Computed values

Nb7Ta (I4/mmm), (001) slab by r²SCAN → surface energy γ 2.42 J m-2
Ti2WO6 (P21/c), neutral O vacancy by r²SCAN → net magnetic moment of the vacancy supercell relative to the pristine supercell 0.00 μB
Hf4N5 (I4/m), (100) surface by r²SCAN → work function 2.19 eV
Hg5PdPr (P4/mmm) by r²SCAN (remark: 4f moments left out) → net spin moment 0.00 μB per atom
Ti7ZrZn16O32 (C2) by r²SCANh → computed VBM–CBM gap 3.84 eV
SrBiO3 (P21/c), (010) surface by r²SCAN+rVV10 → surface energy γ 0.89 J m-2
Nd3NSe3 (Pnma) by r²SCAN+D4 → ρ_calc 6.39 g/cm³, formation energy with respect to competing phases -8 meV atom⁻¹
InCu2BS4 (I-4) by derived from a search for surface states (r²SCAN) → semilocal Eg(surface)/Eg(bulk) 100 %
Al2Mg2S5 (P-3m1) by r²SCAN+rVV10 → ρ_calc 2.44 g/cm³, formation energy with respect to competing phases 29 meV atom⁻¹, cohesive energy (E_coh) 4.39 eV per atom
NaCl-type thorium mononitride, (100) slab by the study of adsorption in HSE06 (starting from r²SCAN's structures) → oxygen adsorption energy calculated with the HSE06 hybrid functional -1.378 eV
Cd2OS (Pna21) by HSE → computed smallest direct band-gap energy Eg,dir 1.65 eV
MgK4Br6 (R-3c) by HSE → computed smallest direct band-gap energy Eg,dir 5.36 eV
Lu2RuIr3 (P63/mmc) by r²SCAN → net spin moment 0.00 μB per atom
SnHfRh2 (I4/mmm), (112) slab by the study of adsorption in HSE06+D4 (starting from r²SCAN's structures) → adsorption energy ΔE_Cl calculated with HSE06+D4 -2.01 eV, E_ads of CO (HSE06+D4) -1.61 eV, ΔΔE_ads(Cl − CO) with the D4-corrected HSE06 hybrid functional -0.40 eV
GaZn2O2N (P63mc), (20-21) slab by r²SCAN (remark: may be polar) → surface energy γ 1.60 J m-2
chalcopyrite MgSiP2 (I-42d), (102) surface by r²SCAN (remark: on (102), next to P and Si) → energy of dissociatively adsorbed H2 with adjacent fragments, using the r²SCAN functional -1.38 eV
In4Se3S2 (C2/m) by r²SCAN+rVV10 (remark: with most of the surface rearranged) → elongation of the Wulff shape 1.32, particle flatness (Wulff model) 1.08, fraction of the Wulff shape covered by the predominant {hkl} family 29 %, average surface energy γ_avg of the Wulff particle 0.35 J m-2, formation energy at a particle size of 5 nm -0.573 eV per atom, Wulff shape sphericity Ψ 0.893
CaTe3O8 (C2/c) by r²SCAN, Reuss's bound at 300 K → bulk modulus (Reuss bound) at 300 K calculated with r²SCAN 53.5 GPa
potassium tellurite (K2TeO3) (P-3) by G₀W₀@r²SCAN → one-shot GW band gap 6.21 eV
Ni5Si3 (P63/mcm), interstitial H by r²SCAN → binding energy of an extra hydrogen atom to the host lattice -0.23 eV, effective volume of one added hydrogen atom 1.9 Å3, Δμ_tot of the cell upon incorporation of a single H atom 0.00 μB
Pb3Zr5As (P63/mcm) by r²SCAN → compression modulus 109 GPa
Al2GaAs3 (Cc), (101) slab by r²SCAN → surface energy γ 0.82 J m-2
Sr2FeSbO6 (C2/m), (100) surface by band alignment (HSE06, as a correction to r²SCAN+rVV10) (remark: from the mean of two faces 2.2 eV apart; about 1.6 eV less on a face of like energy) → HSE06 conduction band offset relative to InP for the most stable surface 2.13 eV
Ba8Sr7Bi8CdIn8O48 (P1), (010) surface by r²SCAN (remark: may be polar) → surface energy γ 1.08 J m-2
alpha-zinc orthovanadate by r²SCAN → ρ_calc 4.91 g/cm³, formation energy with respect to competing phases -1 meV atom⁻¹, cohesive energy (E_coh) 4.93 eV per atom; vs experimental value: density = 5000 kg/m³
CrSeBr (Pmmn) by r²SCAN+rVV10 → compression modulus 31 GPa
SrP3 (C2/m), (110) slab by r²SCAN → surface energy γ 0.76 J m-2
L12 AgPt3 (Pm-3m) by r²SCAN → ρ_calc 18.42 g/cm³, formation energy with respect to competing phases 44 meV atom⁻¹, cohesive energy (E_coh) 4.95 eV per atom, DOS at EF 0.81 per eV per atom
ScSbO4 (Cmmm) by HSE → computed smallest direct band-gap energy Eg,dir 3.54 eV, bandgap calculated with spin–orbit coupling (SOC) 3.55 eV, ρ_calc 5.41 g/cm³, formation energy with respect to competing phases -92 meV atom⁻¹
Ruddlesden-Popper barium orthoplumbate (I4/mmm) by r²SCAN → computed VBM–CBM gap 1.75 eV; vs experimental value: optical gap = 1.45 eV (from a Tauc plot, at an unstated temperature, by diffuse reflectance, on a powder)
InReZr2 (Fm-3m) by r²SCAN → ρ_calc 10.14 g/cm³, formation energy with respect to competing phases 156 meV atom⁻¹, cohesive energy (E_coh) 5.58 eV per atom, DOS at EF 0.40 per eV per atom
HfPdCu (P4/nmm) by r²SCAN → V/N 16.0 A^3/atom